DFT results

At the r2SCAN level, Zr3Fe4Sn4 in Pnma shows a max. atomic moment of 2.77 Bohr magnetons, a net magnetization of 0.00 T, a magnitude of the spin polarization at the Fermi level of 0.00 % and an energy gain of the FM state over the most stable alternative spin configuration of -56 meV per magnetic atom.
At the r2SCAN level, B2 TiCo shows a net magnetization of 0.45 Bohr magnetons per atom.
According to r2SCAN, the (211) surface of Ni2TaAl in Fm-3m (no spin) has a workfunction of 4.23 eV.
At the r2SCAN+rVV10 level, the (11-23) facet of ZnInSbSe in R3m shows a surface energy γ of 0.45 J/m2.
According to HSE06, scheelite-type KReO4 has a computed smallest direct gap of 5.67 eV.
At the G₀W₀@r2SCAN (with r2SCAN's spin-orbit coupling added) level, LaBi5O9 in Cm shows a smallest direct bandgap in single-shot GW (G₀W₀) with spin–orbit effects of 2.15 eV and a computed ΔEg (direct minus fundamental, SOC-corrected G0W0) of 0.02 eV.
At the r2SCAN level, CaMg3O4 in Cmmm shows a bulk modulus of 149 GPa.
According to r2SCAN+rVV10, RhSi in Pnma has a shear modulus μ of 108 GPa and an E of 278 GPa.
At the r2SCAN+rVV10 level, the (110) facet of pyrite-type PdAs2 shows a surface energy γ of 1.34 J/m2.
According to r2SCAN, LuSc3Mn4Si4 in Pm has a shear modulus μ of 71 GPa and an E of 169 GPa.
According to r2SCAN, Mn4Sb3As in P-6m2 has a net magnetization of 1.87 Bohr magnetons per atom.
At the HSE06 level, Ba2OTe in P4/nmm shows a computed bandgap of 1.42 eV. When it is measured, the optical gap is 2.93 eV (for light polarised perpendicular to c, at an unstated temperature, by optical absorption, on a thin flake of a single crystal).
At the r2SCAN level, the (20-1) facet of Co5Ir3 in C2/c shows a workfunction of 5.10 eV.
According to the RPA on formation and cohesion (on r2SCAN's orbitals), Ruddlesden-Popper Sr2MnO4 (remark: from α-Mn) has a RPA formation energy of -2.725 eV/atom.
According to PBEsol, Fe3Sn2 in R-3m has a shear modulus μ of 65 GPa and an E of 164 GPa.
According to HSE06, c-Si has a computed bandgap of 1.14 eV. When it is measured, the band gap is 1.12 eV (diamond structure).
According to r2SCAN, RbBaSiO3(OH) in P21 has an average volume per atom of 15.8 Å³/atom.
According to r2SCAN, the (013) facet of MoCoSi in Pnma has a workfunction of 4.54 eV.
According to r2SCAN+U, FePO4 in Cmcm has a net magnetization of 0.00 Bohr magnetons per atom.
At the PBEsol+DMFT at 600 K with a fixed double counting, paramagnetic level, Ta2Mn3Ru in P63/mmc shows a charge gap of the paramagnetic DMFT solution of 0.0 eV, a DMFT quasiparticle mass enhancement m*/mb of 1.70, a DMFT electronic specific heat coefficient per formula unit of 42.7 mJ/(mol K²), a highest DMFT-calculated instantaneous local moment along the quantization axis of 2.25 Bohr magnetons and a local magnetic moment at long times in dynamical mean-field theory of 0.92 Bohr magnetons.
According to G0W0 with spin-orbit coupling, La2Hf2O7 in Cmc21 has a computed bandgap of 6.75 eV. Measurements on La2Hf2O7 (amorphous) find an optical gap of 5.45 eV (film, indirect, annealed at 900 C, transmittance Tauc plot).
At the r2SCAN+rVV10 level, CuGa3As2Se2 in P-4m2 shows a formation energy from the elements of -0.49 eV/atom.
According to PBEsol, Cr5B2P in I4/mcm has an average volume per atom of 9.6 Å³/atom.
According to r2SCAN, V2PtC in P63/mmc has a shear modulus μ of 128 GPa and an E of 330 GPa.
At the r2SCAN level, orthorhombic CoTe2 in Pnnm shows a computed bandgap of 0.00 eV. Experimentally, it has a band gap of 0 eV (a metal, no gap).
At the r2SCAN level, SrCa2O3 in P-3m1 shows a net magnetization of 0.00 Bohr magnetons per atom.
At the the RPA on formation and cohesion (on r2SCAN's orbitals) level, fct CoPt shows a RPA cohesive energy of 5.02 eV/atom.
At the PBEsol level, Ti3Zn2Al2 in Cmmm shows a crystal density of 5.12 g/cm³, a decomposition energy (negative if stable) of 3 meV atom⁻¹ and a DOS(EF) of 0.94 per eV per atom.
According to r2SCAN+rVV10, CoC4H2O4·3H2O in Cc has a crystal density of 2.18 g/cm³, a decomposition energy (negative if stable) of 124 meV atom⁻¹ and an atomization energy per atom of 4.60 eV/atom.
At the r2SCAN+rVV10 level, Cs2TlYBr6 in Fm-3m shows an average volume per atom of 40.7 Å³/atom.
According to r2SCAN, BaZn4GeAs2 in P4/mmm has a shear modulus μ of 26.2 GPa and an E of 68.5 GPa.
According to r2SCANh, ordered Sr0.25Ca0.75O in Pm-3m has an average volume per atom of 14.7 Å³/atom.